Computed values

Compound; Space group; System; Theory; Remark; Result; expt.
Mn6ZnGaSn4; P6/mmm; -; r²SCAN; doubtful; mean atomic volume 19 Å³ per atom; -
CoNiCu2; I-4m2; -; WC; -; "average DOS within approximately ±0.2 eV of the Fermi level 1.263 states/eV per atom; avg. Fermi velocity vF 2.087 10⁵ m/s; degree of spin polarisation around EF -72.67 %; maximum local spin moment 1.589 μB"; -
MgGa3; Pm-3m; -; PBEsol+SOC; -; mean atomic volume 18 Å³ per atom; -
NaAgCdPbO4; I-4; -; r²SCAN; -; "average DOS within approximately ±0.4 eV of the Fermi level 0.463 states/eV per atom; frequency of the highest optical mode at Γ in the computed cell 543.2 cm-1; excess enthalpy over a mechanical mixture of I-42m Ag2CdPbO4 and I-42m Na2CdPbO4 -1.217 meV atom⁻¹"; -
La4Ti3O12; R-3; +2.4% biaxial strain parallel to (11-20), zero out-of-plane strain; HSE06; -; computed direct band gap 4.560 eV; unstrained La4Ti3O12 (R-3): band gap 3.95 eV (powder, diffuse reflectance onset)
Li4CdN2; R-3m; -; RPA@r2SCAN; -; ΔEf -0.3 eV per atom; -
Mg5ZnO6; R32; -1% biaxial strain in the (0001) plane; WC; -; "strain energy 1.826 meV atom⁻¹; direction-averaged in-plane stress σip (positive for tension) -2.604 GPa"; -
CdHgZn2S4; R3m; [11-20] axis strained uniaxially by -4.5%; DD-r2SCANH; -; computed bandgap 1.8 eV; -
C40 chromium disilicide; P6222; P = 10 GPa; r²SCAN; -; computed bandgap 0.6 eV; CrSi2 (P6222) at ambient pressure: band gap 0.3 eV (approximate)
MgCoGe; P4/nmm; -; LDA; -; average DOS within approximately ±0.2 eV of the Fermi level 0.625 states/eV per atom; -
Sn2PtSe6; P-31m; -; MN15-L; -; effective mass of electrons 0.48 mₑ; -
NbWV2Si4; Pmm2; -; HISS; -; average DOS within approximately ±0.2 eV of the Fermi level 0.367 states/eV per atom; -
YInSe3; R3c; -; GGA-PBEsol; -; mean atomic volume 27 Å³ per atom; -
VPt; P4/mmm; -; GGA-PBEsol; without LO-TO splitting; highest-frequency Γ mode without LO–TO splitting 232 cm-1; -
MgHgSe2; Cm; -; HSE06; -; mean interatomic distance between selenium and its 4 nearest neighbouring atoms 2.626 Å; -
lithium bifluoride; R-3m; -; GGA-PBEsol; doubtful: two programs disagree under PBEsol; total (electronic + ionic) dielectric constant 8; -
RbK2ScBr6; R3; -; MACE-MPA-0 (machine-learned potential); -; "GH 4.63 GPa; aggregate Young's modulus Y (VRH) 12.29 GPa; elastic stiffness c11 19.39 GPa; elastic stiffness c12 10.54 GPa; elastic stiffness c13 8.60 GPa; elastic stiffness c33 14.33 GPa"; -
Hf3Ru2Pt; P4/mmm; -; WC; doubtful: it includes the strain energy of another functional's geometry; ΔEf -0.8 eV per atom; -
TiCuZnSn; Pmmm; -; vdW-DF-C09; -; mean atomic volume 16 Å³ per atom; -
TiSe; Pnma; -; r²SCAN; doubtful; "λep 0.244; conduction-electron mean free path at 300 K 4.767 nm"; -
LaMg6Al2; P4/mmm; -; PET-OMat-S (machine-learned potential); -; lowest ω_opt(Γ) (< 0 if imaginary) 96.41 cm-1; -
dititanium carbide; Fd-3m; -; GGA-PBEsol; without LO-TO splitting; highest-frequency Γ mode without LO–TO splitting 724 cm-1; -
Sn3GeSe4; Cm; -; LDA; -; "hole eff. mass (directional harmonic avg.) 0.231 mₑ; excess enthalpy over a mechanical mixture of I4/m GeSe and I4/m SnSe 4.756 meV atom⁻¹; GH 7.41 GPa; aggregate Young's modulus Y (VRH) 19.80 GPa; frequency of the highest optical mode at Γ in the computed cell 229.1 cm-1; Hill-averaged Poisson ratio 0.336"; -
Hf2ZrTiSe8; P3m1; -; r2SCAN+D3(BJ); -; computed bandgap 0.3 eV; -